PBE+D3(BJ) predicts that Ga3SbAs2 (P3m1) (remark: doubtful: it includes the strain energy of another functional's geometry) has a formation energy per atom of -0.2 eV/atom.
PET-OMat-S (machine-learned potential) predicts that CoNiGeSi (P21/m) has a formation energy per atom of -0.4 eV/atom.
DFT-PBE predicts that zinc-blende GaP (F-43m) has a formation energy per atom of -0.4 eV/atom. As measured, it has a formation enthalpy of -103.2 kJ/mol (298 K, tin solution calorimetry).
DFT (r2SCAN) predicts that B2NP (R3m) (remark: doubtful: it includes the strain energy of another functional's geometry) has a formation energy per atom of -0.3 eV/atom.
r2SCAN+D3(BJ) gives Al2CTe (R3m) (remark: doubtful: it includes the strain energy of another functional's geometry) a formation energy per atom of 0.0 eV/atom.
MACE-MPA-0 (machine-learned potential) gives YInAl6O12 (P1) a formation energy per atom of -3.0 eV/atom.
DFT-PBEsol gives HfTiO4 (Pmn2_1) a formation energy per atom of -3.3 eV/atom. Experimentally, HfTiO4 (orthorhombic alpha-PbO2 type, disordered, Pbcn) has a formation enthalpy of -2034 kJ/mol (powder, 298 K, oxide-melt solution calorimetry with tabulated oxide enthalpies).
PBE+D3(BJ) gives Al2B2P3N (Pm) (remark: doubtful: it includes the strain energy of another functional's geometry) a formation energy per atom of -0.4 eV/atom.
AM05 predicts that Cs2SnI6 (Fm-3m) (remark: doubtful: it includes the strain energy of another functional's geometry) has a formation energy per atom of -1.2 eV/atom.
rev-vdW-DF2 gives HfPtS4 (P2/m) (remark: doubtful: it includes the strain energy of another functional's geometry) a formation energy per atom of -1.1 eV/atom.
SevenNet-0 (machine-learned potential) gives GeSiO4 (Pmn2_1) a formation energy per atom of -2.1 eV/atom.
MACE-MPA-0 (machine-learned potential) gives Hf2TiGeO8 (P2) a formation energy per atom of -3.1 eV/atom.
PET-OMAD-S (machine-learned potential) gives Si5C (I-4m2) a formation energy per atom of 0.2 eV/atom.
PET-OMat-S (machine-learned potential) gives GaAl3B2As4P2 (Cm) a formation energy per atom of -0.2 eV/atom.
DFT-PBE gives Pb2ZrTiO6 (P4mm) a formation energy per atom of -2.4 eV/atom.
DFT-PBE predicts that TiMoC (P3m1) has a formation energy per atom of -0.5 eV/atom.
DFT (LDA) predicts that a 2D slab of PdNb2S6 (C2/m) (1 layer) (remark: doubtful: it includes the strain energy of another functional's geometry) has a formation energy per atom of -1.0 eV/atom.
DFT-PBEsol predicts that Pb3SSe2 (Immm) has a formation energy per atom of -0.5 eV/atom.
PET-MAD-S 1.6 (machine-learned potential) gives AuCuCd2Pb2 (F222) a formation energy per atom of 0.0 eV/atom.
SevenNet-l3i5 (machine-learned potential) gives a 2D slab of tetragonal FeS (1 layer) (remark: doubtful: it includes the strain energy of another functional's geometry) a formation energy per atom of -0.6 eV/atom.
MACE-MPA-0 (machine-learned potential) predicts that In2Ga3BN6 (P-6) (remark: doubtful: it includes the strain energy of another functional's geometry) has a formation energy per atom of 0.0 eV/atom.
DFT-PBE gives Al3In (I4/mmm) a formation energy per atom of 0.1 eV/atom.
DFT (LDA) predicts that NaSc2AgO4 (C2/m) (remark: doubtful: it includes the strain energy of another functional's geometry) has a formation energy per atom of -2.8 eV/atom.
DFT (r2SCAN) predicts that Co2CuAl (C2/c) (remark: doubtful: it includes the strain energy of another functional's geometry) has a formation energy per atom of -0.1 eV/atom.
DFT-PBEsol predicts that Sc4AlGaN6 (Cm) has a formation energy per atom of -1.6 eV/atom.
PET-OMAD-S (machine-learned potential) predicts that Cu2Au7Zn3 (P-62m) has a formation energy per atom of -0.1 eV/atom.
PET-OMAD-S (machine-learned potential) gives RuPtGeSi (P2_1) a formation energy per atom of -0.5 eV/atom.
PBE+D3(BJ) gives Cd3Br2Cl4 (P-1) a formation energy per atom of -1.2 eV/atom.
revPBE gives Y3TaO7 (Cmcm) (remark: doubtful: it includes the strain energy of another functional's geometry) a formation energy per atom of -3.2 eV/atom.
PBE+D3(BJ) predicts that a 2D slab of GeSSe (P3m1) (1 layer) has a formation energy per atom of -0.2 eV/atom.
PET-OMat-S (machine-learned potential) predicts that Si3Ge2Sn (P3m1) has a formation energy per atom of 0.1 eV/atom.
MACE-MPA-0 (machine-learned potential) gives NiAs-type SnCu a formation energy per atom of 0.0 eV/atom.